Simulation summary

crystal; symmetry; case; method; remark; result; lab value
GeSb2Te4; R-3m; +1.2% biaxial strain in the (0001) plane; GGA-PBEsol; -; "cell parameter a 4.296 Å; lattice constant c 38.26 Å; density ρ 6.734 g/cm³; average nearest-neighbor distance ⟨d_NN⟩ 2.991 Å; min. Sb–1NN distance 3.027 Å; first-shell Sb bond distance (max.) 3.134 Å"; "unstrained GeSb2Te4 (21-layer polytype, R-3m): a = 4.252, c = 41.13 Å (powder, X-ray diffraction); unstrained GeSb2Te4 (stable, layered, R-3m): density 6.467 g/cm³ (calculated from lattice parameters)"
GeSi; Imm2; -; GGA-PBEsol; -; calculated band gap 0.4 eV; Si0.5Ge0.5 (alloy, amorphous): optical gap 1.45 eV (film, hydrogenated a-Si,Ge:H, about 50 at.% Ge, glow discharge, Tauc plot)
C2SiTi; P3m1; biaxially strained by +3% in the (0001) plane; GGA-PBEsol; without LO-TO splitting; top zone-centre optical mode 780 cm^-1; -
NiPS3; C2/m; biaxially strained by +0.5% in the (001) plane; DFT-LDA; doubtful: the gap is so narrow that the bands may be inverted; directional harmonic mean hole mass ⟨1/m_h*⟩⁻¹ 0.702 m_e; -